Calculated properties

HISS run on Pd2SrSb2, thin (100)-oriented layer, ca. 14 Å thick, outermost palladium exchanged for copper finished: calculated band-gap energy = 0.00 eV
HSE run on SnNi2Nb, thin (110)-oriented layer, ca. 11 Å thick, outermost tin exchanged for aluminum finished: calculated band-gap energy = 0.00 eV
TASK run on P (P-3m1), free-standing 2D crystal, thickness of 2 layers finished: calculated band-gap energy = 1.65 eV [experiment: P (Cmce): optical gap = 0.83 eV (nanostructure, 3 layers, 77 K, polarised reflectance)]
HSE run on SrCu2Se2 (P-3m1), (11-20) surface, 8.2 Å film finished: calculated band-gap energy = 1.87 eV
HISS run on Ga4BP4Sb, (11-20) film, about 8 Å thick (on the ordered crystal's own axes) finished: calculated band-gap energy = 1.15 eV
HSE run on Au2Nb (Cmcm), (001) surface, 7.2 Å thick layer finished: calculated band-gap energy = 0.00 eV
optB88-vdW run on Zn4Pt2Sr (P4_2/mnm) finished: calculated band-gap energy = 0.00 eV
HISS run on FePt3Ga (C2/c), (001) surface, 8.7 Å film finished: calculated band-gap energy = 0.00 eV
BEEF-vdW run on Al4Ni3Pt (I4/mmm), (100) surface, 10.3 Å thick layer finished: calculated band-gap energy = 0.00 eV
HSE12s run on Ga2SSe2 (Cm), (010) surface, 9.4 Å thick layer finished: calculated band-gap energy = 2.88 eV
HSE run on SnCa2O4 (Pbam) finished: calculated band-gap energy = 4.53 eV [experiment: band gap = 5.05 eV]
HSE06+D3 run on Sn2TeS6 (P-31m), free-standing 2D crystal, thickness of 2 layers finished: calculated band-gap energy = 1.68 eV
HSE12 run on PtNbSi (Pnma), (001) surface, 7.4 Å thick layer finished: calculated band-gap energy = 0.00 eV
GGA-PBEsol run on InPd2Zr, thin (110)-oriented layer, ca. 7 Å thick, outermost indium exchanged for aluminum finished: calculated band-gap energy = 0.00 eV
AM05 run on Ga4Ni2CoCa (R-3m), (11-20) surface, 10.0 Å thick layer finished: calculated band-gap energy = 0.00 eV
rev-vdW-DF2 run on GaInS2 (P6_3mc), free-standing 2D crystal, thickness of 2 layers finished: calculated band-gap energy = 1.36 eV
HISS run on La3B4 (Immm), (100) surface, 4.8 Å film finished: calculated band-gap energy = 0.00 eV
HISS run on InPt2Tb (P6_3/mmc) finished: calculated band-gap energy = 0.00 eV
HSE run on ZrHf2C3 (I4/mmm), (110) surface, 9.3 Å thick layer finished: calculated band-gap energy = 0.00 eV
r²SCAN run on Pd2CuAl3 (P4/mmm) finished: calculated band-gap energy = 0.00 eV
HSE run on PdNi (P3m1), (11-20) surface, 4.0 Å film finished: calculated band-gap energy = 0.00 eV
HSE run on CaBaAs2 (P-6m2), (11-20) surface, 9.5 Å thick layer finished: calculated band-gap energy = 0.25 eV
GGA-PBEsol run on NiY2Ge6 (Amm2) finished: calculated band-gap energy = 0.00 eV
HSE run on Bi3Sn2Au4 (C2/m), (010) surface, 8.4 Å thick layer finished: calculated band-gap energy = 0.00 eV